formula	symmetry	system	functional	volume [Å³ per atom]	experimental value
S3Sr	#113	-	HSE06	23	-
La2AgGa	Fm-3m	-	HSE06	28	-
Fe3S4	#12	-	PET-OMat-S (machine-learned potential)	13	Fe3S4 (R-3m): volume 17.13 Å³/atom (diffraction)
NbScZn4	#216	-	r2SCAN	16	-
Bi2FeZr6	#189	-	r2SCAN-L	22	-
Ga2NP	Pmn21	-	PET-OMAD-S (machine-learned potential)	15	-
AgHS	#39	-	r2SCAN+D3(BJ)	18	-
Sr2AlNbO6	Fm-3m	+2.4% uniaxial strain along [111]	HSE06	12	-
Rb2K2CdP2	R-3m	-	PET-OMat-S (machine-learned potential)	39	-
SrMoS3	Pm-3m	at 3 GPa	PBEsol	20	-
CdTiO3	Pna21	-	r2SCAN+rVV10	11	volume 11.03 Å³/atom (diffraction)
CdMoO6Te	#113	-	r2SCAN+rVV10	14	volume 14.07 Å³/atom (293 K, diffraction)